1. lithium manganese oxide (No. 10): r2SCAN+U magnetic moment per atom 0.00 μB per atom
2. CaBeGe (P4/nmm): r²SCAN formation enthalpy -0.45 eV per atom
3. lithium borocarbide (No. 194), (0001) slab: r²SCAN γ_surf 1.25 J m⁻²
4. 20 µm of 3C-BP, doped to 4e15 cm⁻³: GGA-PBEsol ΔE vs. binaries 0.0 meV/atom
5. ThRhGeSi₂ (No. 107): r²SCAN magnetic moment per atom 0.00 μB per atom
6. rubidium monoxide (No. 164): rev-vdW-DF2 atomic volume 29.9 Å3/atom [measured: Rb2O (Fm-3m): volume 25.52 Å³/atom (diffraction)]
7. hR3-calcium disilicide, (101̄4) slab: r²SCAN γ_surf 0.93 J m⁻²
8. PuFeC2 (Amm2), (111) surface: RPBE (remark: on the PuFe side of (111), nearest to Fe) E_a(N₂(g) dissociative adsorption, RPBE) 1.12 eV, activation barrier E_a for N₂(ads) dissociation calculated with the RPBE functional 1.34 eV, E_TS for N₂ dissociation in RPBE 1.12 eV